{"formula": "CaY2S4", "sg": "Fd-3m", "xc": "r2SCAN+rVV10", "volume [Å^3/atom]": 26.8}
{"formula": "C13H8BrNOS", "sg": "P21", "xc": "r2SCAN+rVV10", "compression modulus [GPa]": 11}
{"formula": "Ni2ScSbO6", "sg": "R3", "experiment": "ordered moment 1.72 μB (for Ni, 4 K, neutron powder diffraction)", "xc": "HSE06", "largest unsigned sphere-projected magnetic moment among nickel sites [μ_B]": 1.70}
{"formula": "BaPt2CuGa4", "sg": "R-3m", "xc": "r²SCAN", "Re(ε) at 633 nm": -6.6, "imaginary part of the dielectric constant at a wavelength of 633 nm": 14}
{"formula": "C8H5ClO3", "sg": "P21/c", "xc": "r2SCAN+rVV10", "occupation n_3p per Cl atom": 5.0, "VBM-referenced center of mass of the occupied Cl 3p partial DOS [eV]": -2.77}
{"formula": "Mg5WRh6", "sg": "Immm", "xc": "r²SCAN", "occupation n_5d per W atom": 4.7, "EF-referenced center of mass of the occupied W 5d partial DOS [eV]": -3.79, "occupation n_4d per Rh atom": 8.7, "EF-referenced center of mass of the occupied Rh 4d partial DOS [eV]": -2.43}
{"formula": "RaCa4Te5", "sg": "C2/m", "xc": "r2SCAN+SOC", "magnitude of the valence-band spin splitting [meV]": 0.00, "k-linear spin-splitting coefficient of the valence band [eV Å]": 0.00, "conduction-band spin splitting Δc [meV]": 0.00, "spin-splitting coefficient αCB [eV Å]": 0.00}
{"formula": "YZrPd4Al2", "sg": "P-6m2", "xc": "r²SCAN", "EFG Vzz (Al) [×10²¹ V/m²]": 3.43, "asymmetry parameter of the electric field gradient at Al": 0.00, "magnitude of the Al quadrupole coupling constant [MHz]": 12.1, "highest Al NQR frequency [MHz]": 3.64}